DFT results

Within TPSS, cubic ordered Na₂Se₀.₂₅S₀.₇₅ (Pm3̄m) is found to have a volume of 24.5 Å^3/atom.

Within rVV10, CrSiTe3 (R-3) is found to have a volume of 28.4 Å^3/atom.

Within HSE12s, tetragonal Gd₃ZrO (P4̄m2) is found to have a volume of 24.1 Å^3/atom.

Within DFT (PBEsol), LaZrZn2Sb2 (P-3m1) is found to have a volume of 22.4 Å^3/atom.

rhombohedral Ba₂CuAl₂ (R3̄m) was studied in hybrid DFT (HSE06), where its volume equals 33.9 Å^3/atom.

InB3N4 (Cm) (+0.5% biaxial strain in the (001) plane) was studied in DFT (PBEsol), where its volume equals 8.6 Å^3/atom.

triclinic ordered Mo₀.₇₅W₀.₂₅Se₃ (P1̄) was studied in DFT (r2SCAN), where its volume equals 22.8 Å^3/atom.

rhombohedral KNbCl₆ (R3̄) (external pressure of 8 GPa) was studied in GAM, where its volume equals 21.8 Å^3/atom.

Ba4SiGeO4Se4 (Pm) was studied in vdW-DF2, where its volume equals 25.4 Å^3/atom.

Within CHGNet 0.3.0 (machine-learned potential), monoclinic Al₂In₂PAs₃ (C2/m) ((001)-plane biaxial strain: +1.2%) is found to have a volume of 22.1 Å^3/atom.

monoclinic Bi₄Te₄SeS (P2/m) was studied in r²SCAN+D4, where its volume equals 32.7 Å^3/atom.

Within MACE-MPA-0 (machine-learned potential), tetragonal Li₂GaScO₄ (I4̄) is found to have a volume of 12.0 Å^3/atom.

tetragonal Zn₂AgGa (P4/mmm) was studied in SCAN+rVV10, where its volume equals 15.3 Å^3/atom.

Within r²SCAN+SOC, monoclinic TiNb₄ (C2/m) is found to have a volume of 17.8 Å^3/atom.

monoclinic ordered Ge₀.₁₂₅Si₀.₈₇₅ (Cm) was studied in PET-OMAD-S (machine-learned potential), where its volume equals 20.3 Å^3/atom.

Measurements on YTiGe (P4/nmm) find a volume of 20.85 Å³/atom (diffraction). Within DFT (r2SCAN), tetragonal YTiGe (P4/nmm) is found to have a volume of 21.0 Å^3/atom.

Within SCAN+rVV10, YAgSe2 (P3m1) is found to have a volume of 25.9 Å^3/atom.

BaO4I2 (Ccce) was studied in DFT (r2SCAN), where its volume equals 21.4 Å^3/atom.

In experiments on TiO2 (I41/amd), the volume is 11.17 Å³/atom (diffraction). anatase (TiO₂) was studied in AM05, where its volume equals 11.4 Å^3/atom.

HgBe4SSe4 (R3m) was studied in hybrid DFT (HSE06), where its volume equals 18.5 Å^3/atom.

Experimentally, unstrained CuTe (Pmmn) has a volume of 21.37 Å³/atom (diffraction). vulcanite CuTe (Pmmn) ((001)-plane biaxial strain: +3%) was studied in r²SCAN+D3(BJ), where its volume equals 23.0 Å^3/atom.

Within r²SCAN+D3(BJ), Sn3Ge2Si (I-4m2) is found to have a volume of 27.9 Å^3/atom.

Within hybrid DFT (HSE06), WV2 (Fd-3m) is found to have a volume of 13.9 Å^3/atom.

Within PET-OMat-S (machine-learned potential), monoclinic ordered InP₀.₅Sb₀.₅ (C2/m) is found to have a volume of 25.1 Å^3/atom.